potassium lead tribromide (KPbBr3) (Cmcm) by HSEsol -> ΔEf -1.32 eV atom⁻¹
SnPt2Ac2 (P4/mbm) by PBE -> ΔEf -1.03 eV atom⁻¹
Pt13Pd2U2Th3 (C2/m) by r2SCAN+rVV10 -> ΔEf -1.01 eV atom⁻¹
Pd3MnO4 (P-43n) by r2SCAN+U -> ΔEf -0.97 eV atom⁻¹
manganous ferrite (MnFe2O4) (Cmcm) by r2SCAN+U -> ΔEf -1.74 eV atom⁻¹ [observed: MnFe2O4 (Fd-3m): formation enthalpy -1230 kJ/mol, or -1.82 eV/atom (298 K, thermochemical tables)]
KCrVF6 (I-4m2) by r2SCAN+U -> ΔEf -3.02 eV atom⁻¹
CoNa2GeO4 (Pmn2_1) by r2SCAN+U -> ΔEf -1.81 eV atom⁻¹
Pb2Au (Pnma) by r2SCAN -> ΔEf -0.04 eV atom⁻¹ [observed: Pb2Au (I4/mcm): formation enthalpy -9.61 kJ/mol (at 298 K, by solution calorimetry in liquid lead)]
HfPbN2 (P4/nmm) by r2SCAN -> ΔEf -0.86 eV atom⁻¹
MgScGe (P-62m) by r2SCAN -> ΔEf -0.58 eV atom⁻¹
Co5Y (Imma) by r2SCAN -> ΔEf -0.08 eV atom⁻¹
MoBe2LiO4 (P2/c) by r2SCAN+U -> ΔEf -2.43 eV atom⁻¹
Fe2Ti2GeAs (Pmc2_1) by r2SCAN -> ΔEf -0.59 eV atom⁻¹
U8P3S4 (R-3m) by r2SCAN -> ΔEf -1.38 eV atom⁻¹
RuNbO4 (Pc) by r2SCAN -> ΔEf -1.92 eV atom⁻¹
AuBaAs (P6_3/mmc) by HSE06 -> ΔEf -1.03 eV atom⁻¹